Simulation summary

## NbSbO4 [No. 52]
DFT (r2SCAN) results
D_calc: 5.58 g cm⁻³
formation energy with respect to competing phases: -30 meV atom⁻¹
cohesive energy: 5.69 eV per atom
measured: NbSbO4 (stibiocolumbite, Pna21): density = 5.68 g/cm³ (calculated from unit cell, X-ray)

## BaSrAl4 [F-43m], wavelength: 633, thickness: 10
DFT-PBE results
CIE 1976 a,b chroma: 6
α_sol (flat surface): 34 %
light transmittance τ_v of a layer of thickness 10 nm under daylight illumination: 22 %
spectral width of the hyperbolic region: 0.00 eV
reflectivity difference ΔR between polarisations at λ = 633 nm: 0 points

## Sn3(BO3)2 [R-3c]
r2SCAN+rVV10 results
max(⟨m_e*⟩, ⟨m_h*⟩): 3.21 mₑ
electron–hole mass asymmetry (larger mean mass divided by smaller): 1.72

## Co2CuS4 [No. 227]
DFT (r2SCAN) results
electrical resistivity at 300 K: 93.2 μΩ·cm
measured: resistivity = 400 μΩ cm (295 K, room-temperature literature value)

## Bi2(IO3)3(IO4) [P212121]
r2SCAN, of the electrons alone, at long wavelengths results
refractive index n: 2.122
birefringence: 0.197

## CuNd3GeO7 [No. 173]
DFT (r2SCAN) results
remark: 4f moments left out
magnetic moment per atom: 0.00 Bohr magnetons per atom

## CaMg5Pd2 [Amm2]
DFT-PBEsol results
formation energy per atom: -0.41 eV per atom

## tetragonal YC2 [No. 139]
DFT-PBEsol results
logarithmic average phonon frequency ω_log: 25.5 meV
defect-free London length λ_L: 35 nm
intrinsic coherence length ξ_0: 351 nm
Fermi-surface variation of the superconducting energy gap Δ: 25 %
λ × mean-squared phonon energy: 1111 meV²